Calculated properties

AlBr<sub>3</sub> (P2<sub>1</sub>/c) was studied in HSE06+D3, where its energy of formation equals -1.18 eV per atom. Experimentally, AlBr3 (P21/c) has a formation enthalpy of -125.8 kcal/mol, or -1.364 eV/atom (298 K).
Within HSE06, NaCl-type LaSb (lattice parameters and atomic positions from r2SCAN+rVV10) is found to have a computed band gap of 0.00 eV. In the lab, it shows a band gap of 0 eV (NaCl type, a metal, no gap).
andradite (Fe<sub>2</sub>Ca<sub>3</sub>Si<sub>3</sub>O<sub>12</sub>) was studied in AM05, where its isotropic shear modulus equals 78.1 GPa, its isotropic Young's modulus equals 198 GPa, its isotropic Poisson's ratio equals 0.267, its elastic constant C11 equals 253 GPa, its elastic constant C12 equals 85.5 GPa and its elastic constant C13 equals 85.5 GPa. Experimentally, Fe2Ca3Si3O12 (Ia-3d) has a shear modulus of 90 GPa (andradite, garnet, single crystal, 298 K, 96 mol% andradite), a C11 of 289 GPa (andradite, garnet, single crystal, 298 K, 96 mol% andradite) and a C12 of 92 GPa (andradite, garnet, single crystal, 298 K, 96 mol% andradite).
Within vdW-DF-cx, CdSb (Pbca) is found to have a lattice constant a of 6.483 Å, a lattice constant b of 8.260 Å and a lattice constant c of 8.558 Å. Experimentally, CdSb (Pbca) has a = 6.471 Å (286 K, on the paper's own axes).
Within revPBE, Ta4AlC3 (P63/mmc) is found to have a lattice constant a of 3.148 Å and a lattice constant c of 24.337 Å. In the lab, it shows a = 3.08, c = 23.7 Å (MAX phase).
Within BEEF-vdW, 1T-VSe<sub>2</sub> (P-3m1) is found to have an energy of formation of -0.66 eV per atom.
Within LDA, inverse Heusler Fe2CoSi (F-43m) is found to have a net moment of 1.17 μB per atom. Experimentally, it has a saturation moment per atom of 1.22 μB (polycrystal, 5 K, SQUID magnetometry at 5 T).
Bi<sub>3</sub>O<sub>4</sub>Cl (C2/c) was studied in BLYP, where its energy of formation equals -1.24 eV per atom.
Within PBEsol, AgAsSe2 (R-3m) is found to have an energy of formation of -0.09 eV per atom. In the lab, AgAsSe2 (phase not stated) shows a formation enthalpy of -54.4 kJ/mol (298 K, EMF).
Within BLYP, Zn<sub>3</sub>As<sub>2</sub> (P4<sub>2</sub>/nmc) is found to have an energy of formation of -0.20 eV per atom. Measurements on it find a formation enthalpy of -136 kJ/mol, or -0.282 eV/atom.
Within HSE06, parascandolaite (MgKF<sub>3</sub>) is found to have a highest phonon at Γ with LO-TO splitting of 545 cm⁻¹.
Within BEEF-vdW, Cr3Si-type AlMo<sub>3</sub> is found to have a lattice constant a of 4.974 Å. Measurements on it find a = 4.95 Å (A15).
marcasite-type RuAs<sub>2</sub> (Pnnm) (single point on the r2SCAN geometry) was studied in evGW0, where its computed band gap equals 0.88 eV. As measured, RuAs2 (Pnnm) has an optical gap of 0.8 eV (powder, 295 K, approximate, diffuse reflectance).
pyrite-type MnTe<sub>2</sub> was studied in optB86b-vdW, where its lattice constant a equals 6.533 Å. In the lab, MnTe2 (Pa-3) shows a = 6.95 Å (C2 (pyrite type), diffraction).
Within r2SCAN+D3, orthorhombic CaCl<sub>2</sub> (Pnnm) is found to have a volume of 27.4 Å³ per atom. Experimentally, it has a volume of 28.09 Å³/atom (diffraction).
Within HSE06, K2Si2O5 (Cc) is found to have an energy of formation of -2.61 eV per atom. Measurements on it find a formation enthalpy of -2508.7 kJ/mol (monoclinic, 298 K).
Within PBE+D3, B1 MgO is found to have a bulk modulus of 159 GPa. In the lab, MgO (Fm-3m) shows a bulk modulus of 160 GPa (cubic).
Within r2SCAN+D4, TmNi2B2C (thulium nickel borocarbide) (I4/mmm, no. 139) is found to have a volume of 10.4 Å³ per atom.
alpha-Ti was studied in HSEsol, where its elastic constant C33 equals 233 GPa, its elastic constant C44 equals 73.9 GPa and its elastic constant C66 equals 71.7 GPa. In experiments on it, the C33 is 181 GPa (hcp), the C44 is 46.7 GPa (hcp) and the C66 is 35.2 GPa (single crystal).
Within rev-vdW-DF2, Mo<sub>3</sub>Ni<sub>2</sub>O<sub>8</sub> (P6<sub>3</sub>mc) is found to have a lattice constant a of 5.757 Å and a lattice constant c of 9.809 Å. In experiments on it, a = 5.757, c = 9.88 Å (300 K, powder diffraction).
cubic perovskite TiSrO<sub>3</sub> was studied in PET-OMat, harmonic, on a structure that the potential relaxed and DFT didn't (remark: without LO-TO splitting), where its top optical phonon equals 510 cm⁻¹. In experiments on it, the highest zone-centre phonon is 546.1 cm⁻¹ (cubic perovskite, single crystal, 300 K, FTIR reflectivity).
Within PBEsol, In<sub>2</sub>La<sub>2</sub>BaSe<sub>7</sub> (Pbam) is found to have a volume of 26.8 Å³ per atom.
Within LDA, Al<sub>6</sub>BeO<sub>10</sub> (P2<sub>1</sub>/c) is found to have a volume of 8.5 Å³ per atom.
beta-K2SO4-type Ba<sub>2</sub>SiO<sub>4</sub> was studied in optB86b-vdW, where its energy of formation equals -3.19 eV per atom. In experiments on it, the formation enthalpy is -2297 kJ/mol (298 K, calorimetry).